Calculated properties

Compound; Symmetry; Method; V/N [Å^3/atom]; experiment
Mg4Ta6Mo6Ga2C9; C2/m, no. 12; r2SCAN; 14; -
Ba2Ta7O9S; P4/nmm, no. 129; r2SCAN; 15; -
K5Li3Ba4Mg4H24; R3m; r2SCAN; 14; -
Y3Ni8Ge8; C2/m, no. 12; r2SCAN; 15; -
NiCd7Si8As12P4; P1; B3LYP; 24; -
cadmium chloride; R-3m, no. 166; r2SCAN+rVV10; 25; volume 24.94 Å³/atom (diffraction)
ZnNb7S16; P2/c; r2SCAN+rVV10; 20; -
Os3S8; R-3, no. 148; r2SCAN; 17; -
Th3SnO7; P4/nmm, no. 129; r2SCAN; 15; -
Li2GaRhTi2O8; P212121, no. 19; r2SCAN+U; 10; -
Sr3LaMnCrO8; Amm2, no. 38; r2SCAN+U; 13; -
TiNbSnB3; P-6m2; r2SCAN; 12; -
thallium(I) sulfide; P63/mmc, no. 194; r2SCAN+rVV10; 30; Tl2S (R3): volume 28.71 Å³/atom (diffraction)
LaWO4Cl; P21/c; r2SCAN; 16; -
Ti3B8O6N8; P3, no. 143; r2SCAN; 10; -
Cs2Ag3Cu3Ge8Si6S24; R3; r2SCAN+rVV10; 22; -